compound & symmetry & method & remark & computed band gap [eV] & experiment \\
\hline
magnesium sulfite & R$\bar{3}$ & DFT-HSE06 & - & 6.44 & - \\
Ti$_{3}$Ca$_{4}$O$_{10}$ & Pbca & DFT-HSE06 & - & 4.03 & - \\
layered perovskite Ta$_{2}$SrLi$_{2}$O$_{7}$ & I4/mmm & G0W0 with spin-orbit coupling & - & 4.24 & band gap = 3.9 eV (powder, diffuse reflectance) \\
MoSI & F$\bar{4}$3m & DFT-HSE06 & - & 1.71 & - \\
PaGdAs$_{2}$ & P4/mmm & DFT-r2SCAN & - & 0.00 & - \\
Ga$_{2}$NiSe$_{4}$ & C2 & DFT-r2SCAN & - & 0.55 & - \\
Al$_{2}$CaSe$_{2}$S$_{2}$ & Cccm & DFT-HSE06 & - & 4.31 & - \\
AlCuTm & P$\bar{6}$2m & DFT-r2SCAN & 4f levels left out & 0.00 & - \\
CuCd2InS4 & I-4 & an optimally tuned hybrid with spin-orbit coupling & - & 1.71 & - \\
LaAsO$_{3}$ & P2$_{1}$/c & DD-r2SCANH with spin-orbit coupling & - & 5.68 & - \\
calcium ferrite-type CaAl$_{2}$O$_{4}$ & - & QSGW & - & 9.71 & - \\
InAsS & Pnma & DFT-HSE06 & - & 1.57 & - \\
WBe$_{15}$S$_{16}$ & I$\bar{4}$3m & DFT-HSE06 & - & 1.16 & - \\
PbGa2I6 & R3 & DFT-HSE06 & - & 2.88 & - \\
Zn$_{4}$CdSe$_{5}$ & I$\bar{4}$m2 & DFT-HSE06 & - & 2.16 & Cd0.2Zn0.8Se (alloy, zincblende, F-43m): band gap = 2.37 eV (film, 300 K, spectroscopic ellipsometry) \\
Y6GaSi2 & Immm & DFT-r2SCAN & - & 0.00 & - \\
schiavinatoite (NbBO$_{4}$) & - & G0W0 with spin-orbit coupling & - & 4.35 & - \\
pyrochlore cadmium pyrotantalate & - & DD-r2SCANH with spin-orbit coupling & - & 4.22 & band gap = 3.35 eV \\
TiV2O4 & P-1 & r2SCANh & - & 1.23 & - \\
α-quartz beryllium fluoride & - & DFT-HSE06 & - & 11.05 & - \\
HgMgTe$_{2}$ & I$\bar{4}$2d & DD-RSH-CAM with spin-orbit coupling & - & 1.73 & - \\
BeTa$_{2}$ & I4/mcm & DFT-r2SCAN & - & 0.00 & - \\
HgCd3O4 & Pm-3m & HSEsol & - & 0.00 & - \\
PbGeS$_{2}$ & P2$_{1}$/c & HSE06+D3 & - & 1.93 & - \\
CuAu-ordered Ga$_{2}$SbAs & P$\bar{4}$m2 & r2SCAN+rVV10 & - & 0.30 & GaAs0.5Sb0.5 (alloy, F-43m): band gap = 0.81 eV \\
Cs3OCl & Pnma & DFT-HSE06 & - & 2.89 & - \\
Ir$_{5}$Th$_{2}$B$_{4}$ & Fmmm & DFT-r2SCAN & - & 0.00 & - \\
MgGa2Te4 & I-4 & DFT-HSE06 & - & 2.26 & - \\
spinel Rh$_{2}$MgO$_{4}$ & Fd$\bar{3}$m & DFT-HSE06 & - & 3.14 & - \\
B$_{2}$C$_{18}$O$_{4}$F$_{12}$ & C2/c & DFT-HSE06 & - & 3.78 & - \\
Be$_{16}$Zn$_{15}$CaSe$_{32}$ & I$\bar{4}$ & B3LYP & - & 3.68 & - \\
CaAs$_{3}$ & C2/m & DFT-HSE06 & - & 0.13 & CaAs3 (triclinic CaP3-family structure, P-1): band gap = 0.17 eV (single crystal, magneto-infrared reflectivity) \\